WLa2N4 [Aea2, no. 41]; HSE06; theoretical smallest direct band-gap energy Eg,dir 1.85 eV; theoretical band gap with SOC 1.53 eV
MoO3 (molybdic anhydride) [I23, no. 197]; r²SCAN+U; theoretical smallest direct band-gap energy Eg,dir 1.99 eV [experimental value: MoO3 (orthorhombic alpha-MoO3, Pnma): smallest direct gap 3.2 eV (nanostructure, diffuse reflectance spectroscopy)]